Calculated properties

1. NaCl-type LaSb, (1 1 0) slab, 11.4 Å film: DFT (PBE) electron work function 3.5 eV
2. 1T-NiTe2 (P-3m1, #164), (10-10) slab, 16.6 Å film: DFT (PBEsol) electron work function 4.8 eV; vs experiment: NiTe2 (P-3m1): work function = 4.5 eV (single crystal, (0001) face, 300 K, low-energy cutoff in two-photon photoemission)
3. NiCo (Fd-3m, #227), (0 0 1) slab, 5.2 Å film: rev-vdW-DF2 electron work function 5.1 eV
4. B2 TiRu (Pm-3m), (110) surface, 13.1 Å film: DFT (PBE) electron work function 4.4 eV
5. MnP-type PdSi, (0 1 0) slab, 13.8 Å film: DFT (PBE) electron work function 4.7 eV
6. Rh3Si2 (P-3m1, #164), (0001) slab, 10.1 Å film: DFT (PBEsol) electron work function 4.6 eV
7. WC-type NbN, (11-20) slab, 7.4 Å film: DFT (PBE) electron work function 4.0 eV; vs experiment: NbN (phase not stated): work function = 3.92 eV
8. TaInSe2 (P-6m2), (11-20) surface, 8.5 Å film: DFT (PBEsol) electron work function 4.2 eV